KZrVF7 (Pnna): calculated and measured properties

Volume: calculated: r2SCAN+U 14.04 Å³/atom | lab: 14.17 Å³/atom (diffraction)